Simulation summary

We ran PET-MAD-S 1.6 (machine-learned potential) on gallium mononitride (at 12 GPa) and found that its direction-averaged lattice contribution to the thermal conductivity at 300 K is 285.5 W m-1 K-1, its lattice thermal conductivity perpendicular to the c axis at 300 K is 275.8 W m-1 K-1, its c-axis component of the lattice thermal conductivity tensor at 300 K is 304.9 W m-1 K-1 and its isotopically pure lattice thermal conductivity κ_pure at 300 K, averaged over x, y and z is 380.3 W m-1 K-1. Experiment gives GaN (P63mc) a thermal conductivity of 2 W/(cm K) (single crystal, 1e+18 carriers per cm³, in the basal plane, 298 K, n-type, laser flash). Experiment gives GaN (P63mc) at ambient pressure a thermal conductivity of 230 W/(m K) (295 K) and a thermal conductivity of 200 W/(m K) (along c).
When ordered Mg₀.₅Zn₀.₅Te (space group No. 115) is calculated with r2SCAN+D3(BJ) (remark: doubtful: it includes the strain energy of another functional's geometry), the mixing energy relative to ZnTe and MgTe in the F4̄3m structure is 19.70 meV/atom.
When aluminium arsenide (+4.5% uniaxial strain along [001], other dimensions held) is calculated with GW (G₀W₀@PBE), the calculated VBM–CBM gap is 1.9 eV. In the lab, unstrained AlAs (F-43m) shows a band gap of 2.15 eV (300 K).
We ran mBJ on AgRhO2 (space group R-3m) and found that its directional harmonic mean hole mass ⟨1/m_h*⟩⁻¹ is 2.084 m0.
When α-GeTe (space group R3m) (+1% biaxial strain in the (0001) plane) is calculated with GLLB-SC, the directional harmonic mean hole mass ⟨1/m_h*⟩⁻¹ is 0.235 m0. In experiments on GeTe (R3m), the hole mass is 0.3 m_e (2e+20 carriers per cm³, density-of-states).
When BeSO4 (space group I-4) is calculated with DFT-PBEsol, the elastic constant C33 is 92.28 GPa, the elastic constant C44 is 33.96 GPa, the Poisson's ratio ν_H in the Hill approximation is 0.111, the longitudinal sound speed in the polycrystalline material is 5.572 km/s, the isotropic aggregate V_S is 3.686 km/s and the Θ_D (elastic) is 526.6 K.
When VMoN2 (space group Imm2) is calculated with DFT-PBE, the DOS within ~0.2 eV of E_F is 0.493 states/eV per atom and the mean carrier speed at the Fermi energy is 3.897 10⁵ m/s.
We ran DFT (LDA) on AlCu (space group No. 51) and found that its volume per atom is 13 Å³/atom. In experiments on AlCu (C2/m), the volume is 14.03 Å³/atom (diffraction).